Calculated properties

* CsNaGeCl₆ (F4̄3m, #216), -0.8% biaxial strain in the (110) plane: DFT (PBEsol) D_calc 2.803 g/cm3, average nearest-neighbor distance 2.493 Å, minimum first-shell distance around Cs 3.578 Å, maximum first-shell bond length around cesium 3.631 Å, strain perpendicular to the (110) plane 0.721 %
* half-Heusler CoNbSb, +2.4% biaxial strain in the (001) plane: DFT-LDA (remark: doubtful: the average over energy may be far from the value at the Fermi level itself, and can even change the other way) density of states N(E) averaged over approximately E_F ± 0.2 eV 1.535 states/eV per atom
* MnP-type VAs (Pnma, #62): DFT-LDA density of states N(E) averaged over approximately E_F ± 0.2 eV 0.622 states/eV per atom
* Sr2ZrTiO6 (P4mm): DFT (PBE) (remark: doubtful: it includes the strain energy of another functional's geometry) ΔH_f -3.16 eV/atom
* Al₆GaSb₇ (I4̄m2, #119), +1% biaxial strain in the (001) plane, other dimensions held: DFT (PBEsol) average nearest-neighbor distance 2.685 Å, minimum first-shell distance around Sb 2.676 Å, maximum first-shell bond length around antimony 2.688 Å
* AlInPSb (P3m1, #156), -3% biaxial strain in the (11-20) plane: PET-MAD-S 1.6 (machine-learned potential) E_strain 16.31 meV atom⁻¹, mean biaxial stress (tension positive) -3.226 GPa
* Mn₂SSe (P6̄m2, #187): SevenNet-l3i5 (machine-learned potential) (remark: doubtful: it relaxed to a cell whose proportions differ from the given one's by over 8%) atomic volume 18.0 Å³ per atom
* Pt₂Pd₂SeSTe₂ (P3m1, #156): DFT (PBEsol) (remark: doubtful: it includes the strain energy of another functional's geometry) ΔH_f -0.21 eV/atom
* Al2PBi (R-3m): r2SCAN+SOC electronic density of states at the Fermi level N(E_F) 0.381 states/eV per atom, Fermi velocity averaged over the Fermi surface 9.293 10⁵ m/s
* Na₃P (Fm3̄m, #225): GW (G0W0 from PBE) calculated energy gap 1.34 eV
* Nb₄TiC₂N₃ (R3̄m, #166): PW91 (remark: doubtful) density of states N(E) averaged over approximately E_F ± 0.2 eV 0.402 states/eV per atom
* IrO2 (P42/mnm): SevenNet-0 (machine-learned potential) atomic volume 11.0 Å³ per atom; vs measured: volume 10.68 Å³/atom (diffraction)
* Ga₂InSc₃N₆ (P3m1, #156), -1.2% biaxial strain in the (0001) plane: WC calculated lowest direct bandgap 1.449 eV
* VMoC (I-4m2): PET-OMat-S (machine-learned potential) B_0 214 GPa
* Ti2Ru4PtAl3 (R3m), +3% uniaxial strain along [0001], other dimensions held: DFT (PBE) density of states N(E) averaged over approximately E_F ± 0.2 eV 0.364 states/eV per atom, E_strain 12.45 meV atom⁻¹, uniaxial tensile stress (negative in compression) 9.229 GPa
* SnMoS4 (P-6m2), +4.5% uniaxial strain along [0001], other dimensions held: PBE+D3(BJ) lowest q = 0 optical phonon frequency ν_opt (minus sign if imaginary) 13.76 cm⁻¹
* NaSbTe₂ (R3̄m, #166), +2.4% uniaxial strain along [0001]: CHGNet 0.3.0 (machine-learned potential) atomic volume 32.3 Å³ per atom
* Ge₃Si (R3m, #160), +2.4% biaxial strain in the (11-20) plane: DFT (PBE) E_strain 12.43 meV atom⁻¹, mean biaxial stress (tension positive) 3.402 GPa
* Zn₂Mg₃S₅ (Immm, #71), -3% uniaxial strain along [010]: DFT (PBEsol) maximum first-shell bond length around magnesium 2.614 Å, average strain perpendicular to the loading direction 0.788 %
* ZrSn3S8 (Pm): DFT (r2SCAN) calculated energy gap 0.43 eV
* InGa3AlN5 (P1), P1 order with 80% unlike pairs: GFN1-xTB (tight binding) B_0 95 GPa
* YLuCl6 (C2): rev-vdW-DF2 atomic volume 28.7 Å³ per atom
* mixed-valence perovskite AuCsI₃, +1.2% biaxial strain in the (100) plane: HSE06@PBE calculated lowest direct bandgap 1.235 eV; vs measured: unstrained AuCsI3 (mixed-valence double perovskite, I4/mmm): band gap 1.31 eV (direct)
* AlBNP (P3m1, #156): WC calculated energy gap 1.16 eV